DFT results

Within DFT (LDA), Cu2TeSe (P-6m2) is found to have an electronic density of states near the Fermi level (within about 0.2 eV) of 0.565 states/eV per atom.
Within LAK, Ga4AlPAs4 (Imm2) is found to have a calculated bandgap of 1.89 eV.
Within HSEsol, the (11-20) surface of Y2ScInN4 (R-3m) (6.7 Å film) is found to have an ionisation energy of 4.04 eV.
Within optB88-vdW, a freestanding sheet of platinum disulphide (P-3m1, no. 164) (3 monolayers) is found to have a calculated bandgap of 0.77 eV. Experimentally, PtS2 (1T layered, P-3m1) has a band gap of 1.03 eV (few layers, film, 3.8 nm, 77 K, STS).
The (010) surface of Hf3Zr2N5 (Immm) (9.0 Å film) was studied in DFT-r2SCAN, where its electronic density of states near the Fermi level (within about 0.2 eV) equals 0.434 states/eV per atom.
In<sub>4</sub>Ga<sub>4</sub>P<sub>2</sub>Sb<sub>5</sub>As (Fmm2, no. 42) was studied in PET-OMat-S (machine-learned potential), where its G<sub>VRH</sub> equals 25.50 GPa, its Young's modulus E in the Hill approximation equals 64.44 GPa, its maximum zone-centre phonon frequency ω<sub>max</sub> of the modelled cell equals 289.7 cm-1 and its In<sub>2</sub>Ga<sub>2</sub>PAs<sub>3</sub>–In<sub>2</sub>Ga<sub>2</sub>PSb<sub>3</sub> mixing energy (Pmm2 endmembers as reference) equals 5.346 meV/atom.
Within PBE0@PBE, a freestanding sheet of HfPtS<sub>2</sub>Se<sub>2</sub> (Pm, no. 6) (2 monolayers) (remark: doubtful) is found to have an electron affinity (EA) of 4.33 eV.
orthorhombic molybdenum hemicarbide was studied in DFT (LDA), where its electronic density of states near the Fermi level (within about 0.4 eV) equals 0.548 states/eV per atom.
Bi substituting for V in MoVS4 (P-6m2) (1 in 4) was studied in PBE+D3(BJ), where its energy of substitution equals 5.04 eV.
Within DFT-r2SCAN, a neutral B interstitial (B<sub>i</sub>) in TiNbRu<sub>4</sub>Al<sub>2</sub> (R-3m, no. 166) (supercell of 32 atoms) is found to have an electronic density of states near the Fermi level (within about 0.4 eV) of 0.185 states/eV per atom.
A neutral Fe vacancy defect (VFe) in marcasite-type iron diselenide (Pnnm, no. 58) (supercell of 24 atoms) was studied in optB86b-vdW (remark: doubtful: the moment doesn't fit the electron count, so bands are partly filled on this k-mesh), where its calculated HOMO-LUMO gap equals 0.000 eV.
Within DFT-PBE, the (101) surface plane of KFe<sub>2</sub>As<sub>2</sub> (I4/mmm, no. 139) (film thickness 3.6 Å) is found to have an electronic density of states near the Fermi level (within about 0.2 eV) of 0.648 states/eV per atom, a degree of spin polarisation around E<sub>F</sub> of -76.14 % and a maximum spin magnetic moment on a single atom of 2.154 μ_B.
Within rVV10, a sheet of C (R-3m) (2 layers) (remark: doubtful) is found to have a work function φ of 4.31 eV. Experiment gives C (graphene) a work function of 4.5 eV (monolayer, neutral graphene).
Within rVV10, a neutral Ge-on-Si antisite (next to 3 Ge, 2 Si and 5 W) in W2GeSi3 (Amm2) (36-atom cell, from the pure elements) (remark: doubtful: it includes the strain energy of another functional's geometry) is found to have an energy of formation of 0.79 eV.
The (100) surface plane of MoGaAs (I4mm, no. 107) (film thickness 4.9 Å) was studied in RPBE (remark: doubtful: it includes the strain energy of another functional's geometry), where its surface energy equals 1.25 J/m2.
The (001) surface plane of rock-salt lead monoselenide (Fm-3m, no. 225) (film thickness 9.3 Å) was studied in HSE06@PBE, where its electron affinity (EA) equals 3.59 eV. Experimentally, PbSe (Fm-3m) has an electron affinity of 4.2 eV.
The (11-20) surface of PbSnSeTe (R3m) (4.4 Å film) was studied in HSE06@PBE, where its ionisation energy equals 4.91 eV.
Within DFT (LDA), In<sub>4</sub>Ga<sub>2</sub>P<sub>3</sub>As<sub>3</sub> (Cm, no. 8) is found to have an atomic volume of 24.7 A^3/atom.
Within DFT-PBEsol, a neutral He interstitial (He<sub>i</sub>) in HfZrCN (R3m, no. 160) (supercell of 28 atoms) is found to have an electronic density of states near the Fermi level (within about 0.4 eV) of 0.238 states/eV per atom.
Within DFT-PBE, a neutral Cl vacancy defect (VCl) in ZrBrCl (P4/nmm, no. 129) (supercell of 24 atoms) (remark: doubtful) is found to have an electronic density of states near the Fermi level (within about 0.4 eV) of 1.042 states/eV per atom.
Within MACE-MPA-0 (machine-learned potential), the (001) surface plane of β-antimony dioxide (film thickness 6.5 Å) is found to have a surface energy of 1.22 J/m2.
Within DFT-PBE, the (010) surface plane of Mg<sub>4</sub>SeTe<sub>3</sub> (Cm, no. 8) (film thickness 6.8 Å) is found to have an ionisation energy of 5.77 eV.
Within DFT (LDA), a freestanding sheet of NbW<sub>3</sub>S<sub>8</sub> (Cm, no. 8) (layer count 1) is found to have a work function φ of 6.07 eV.
Within DFT-PBE, PbGe (F-43m, no. 216) is found to have an electronic density of states near the Fermi level (within about 0.2 eV) of 0.187 states/eV per atom and an average band velocity magnitude at E<sub>F</sub> of 7.899 10⁵ m/s.
Within PET-OMAD-S (machine-learned potential), In<sub>3</sub>BN<sub>4</sub> (P-43m, no. 215) is found to have an atomic volume of 12.4 A^3/atom.
Within DFT-PBE, the (110) surface plane of fcc nickel (film thickness 11.2 Å) is found to have an electronic density of states near the Fermi level (within about 0.2 eV) of 1.839 states/eV per atom, a degree of spin polarisation around E<sub>F</sub> of -79.54 % and a maximum spin magnetic moment on a single atom of 0.761 μ_B.
Within DFT (LDA), a freestanding sheet of rucklidgeite (PbBi<sub>2</sub>Te<sub>4</sub>) (2 monolayers) is found to have an ionisation energy of 5.12 eV.
The (010) surface of TiTaSi4 (P2/c) (8.6 Å film) was studied in DFT-PBE (remark: doubtful: it includes the strain energy of another functional's geometry), where its surface energy equals 2.27 J/m2.
A freestanding sheet of HfZr<sub>3</sub>S<sub>8</sub> (P-3m1, no. 164) (layer count 1) was studied in PBE+D3(BJ), where its ⟨d<sub>NN</sub>⟩ equals 2.552 Å, its thickness t measured between outermost atomic centres equals 2.916 Å and its a-axis lattice constant equals 7.289 Å.
A neutral H interstitial (H<sub>i</sub>) in hexagonal close-packed titanium (supercell of 36 atoms) was studied in DFT-PBE, where its electronic density of states near the Fermi level (within about 0.4 eV) equals 1.242 states/eV per atom.
Within optB86b-vdW, a sheet of Mo2SSe3 (P21/m) (1 layer) is found to have a directional harmonic mean hole mass ⟨1/m<sub>h</sub>*⟩⁻¹ of 0.655 m_0.
Within BLYP, the (100) surface plane of Hf<sub>2</sub>Pd (I4/mmm, no. 139) (film thickness 8.2 Å) is found to have a work function φ of 2.86 eV.